With r2SCAN, we obtain for FeCoIr2 (P4mm) a volume of 12.8 Å^3/atom.

With r2SCAN, we obtain for Cu2Na2S4Zr (C2/m) a clamped-ion permittivity ε∞ computed with the r2SCAN functional of 7.75.

Calculations on GdRu3Si2 (P6/mmm) with PBE yield a volume of 16.3 Å^3/atom.

With r²SCAN+rVV10, we obtain for F7Li5Na2 (P-1) a ρ of 2.64 g/cm³, an energy relative to the most stable decomposition products of 62 meV per atom and a cohesive energy per atom of 4.26 eV per atom.

With r2SCAN, we obtain for Os2Si2Zr (Pbcm) a ρ of 11.73 g/cm³, an energy relative to the most stable decomposition products of 49 meV per atom, a cohesive energy per atom of 6.90 eV per atom and a DOS at EF of 0.32 per eV per atom.

With HSE06, we obtain for Mn3Cl2 (P-3m1) a HSE06 band gap of 0.00 eV.

Calculations on KTlAu2Se4 (P4/m) with r²SCAN+rVV10 yield a volume of 26.8 Å^3/atom.

Calculations on FHoTe (P-3m1) with r²SCAN+rVV10 (remark: 4f moments left out) yield a magnetization M of 0.00 μB/atom.

With r2SCAN, we obtain for F4PbPd (I4/mcm) a bulk modulus B0 of 75 GPa.

With r²SCAN+U, we obtain for F11Fe2Rb7 (I4/mmm) a ρ of 3.99 g/cm³ and an energy relative to the most stable decomposition products of 8 meV per atom.

With r²SCAN+U, we obtain for MgFeSiO4 (Imma) a ρ of 4.20 g/cm³ and an energy relative to the most stable decomposition products of 22 meV per atom.

With r²SCAN+U+rVV10, we obtain for Cr2P2O7 (C2/m) a computed band gap of 2.15 eV.

With r²SCAN+rVV10, we obtain for vacancy-ordered double perovskite Br6Rb2Sn (Fm-3m) a magnetization M of 0.00 μB/atom.

Calculations on imiterite (Ag2HgS2) (P21/c) with r2SCAN yield a ρ of 7.69 g/cm³, an energy relative to the most stable decomposition products of 7 meV per atom and a cohesive energy per atom of 2.59 eV per atom. Measurements on it find a density of 7.846 g/cm³ (imiterite, calculated from cell, X-ray).

With r²SCAN+rVV10, we obtain for BaMgS6Sn2 (P1) a volume of 26.0 Å^3/atom.

Calculations on Cu11O6 (C2/m) with r2SCAN yield a ρ of 6.10 g/cm³, a cohesive energy per atom of 4.01 eV per atom and a DOS at EF of 0.245 per eV per atom.

Calculations on Ba2MnO6Te (Fm-3m) (transition: Néel) with r²SCAN linear response yield a linear-response Curie–Weiss temperature ΘCW of -234 K, a magnon band width W_mag (linear-response method) of 18 meV and a magnon velocity vm calculated by the linear-response method of 11.3 km s⁻¹. In the lab, it shows a Curie-Weiss temperature of -168 K (from the magnetic susceptibility, on a powder).

With r²SCAN+rVV10, we obtain for AlLaN2 (I-42d) a magnetization M of 0.00 μB/atom.

Calculations on BiLa4Pb (I4mm) with r2SCAN yield a largest atomic magnetic moment of 0.42 μ_B, a Js of 0.15 T, a Fermi-level spin polarization magnitude of 25 % and a FM stabilisation energy against the most favourable competing order of 7 meV per magnetic atom.

With r2SCAN, we obtain for LaLiO6Ti2 (Pmma) a ρ of 4.97 g/cm³ and a cohesive energy per atom of 6.51 eV per atom.

Calculations on K3SeS2 (P-62m) (start: HSE06) with derived from G0W0 from HSE06 yield a G₀W₀ quasiparticle gap opening relative to HSE06 of 1.64 eV.

Calculations on Cl6FeNb (C2) with r²SCAN+U+rVV10 yield a computed band gap of 0.56 eV.

Calculations on Ba2OS3Si (P21/m) with PBE yield a magnetization M of 0.00 μB/atom.

With PBE, we obtain for AgCa2Si3 (Fmmm) a ρ of 3.47 g/cm³, an energy relative to the most stable decomposition products of -66 meV per atom, a cohesive energy per atom of 3.80 eV per atom and a DOS at EF of 0.16 per eV per atom.

Calculations on LiN2Nb (R-3m) with r²SCAN+rVV10 yield a ρ of 5.15 g/cm³, an energy relative to the most stable decomposition products of 26 meV per atom and a cohesive energy per atom of 5.64 eV per atom.

With r2SCAN, we obtain for Cu3PO4 (R3c) a magnetization M of 0.00 μB/atom.

With PBE, we obtain for LiSr4B3N6 (Im-3m) a ΔEf of -1.08 eV per atom.

With r²SCANh, we obtain for tetragonal O3SrTi a magnetization M of 0.00 μB/atom.

With r²SCAN+rVV10, we obtain for Ba2Cd3Al (Pma2) a ΔEf of -0.33 eV per atom.

Calculations on Ga2Mn (I4/mmm) with r2SCAN yield a ρ of 7.15 g/cm³, an energy relative to the most stable decomposition products of 148 meV per atom, a cohesive energy per atom of 3.00 eV per atom and a DOS at EF of 0.33 per eV per atom.

Calculations on CuGe2O6Sr (P-1) with r2SCAN yield a ρ of 4.51 g/cm³, an energy relative to the most stable decomposition products of 53 meV per atom and a cohesive energy per atom of 4.96 eV per atom.

Calculations on BaS3Ti (P21) with HSE06 yield a computed minimum direct band gap of 0.72 eV. In experiments on BaS3Ti (hexagonal room-temperature phase, P63cm), the band gap is 0.3 eV (300 K, scanning tunnelling spectroscopy).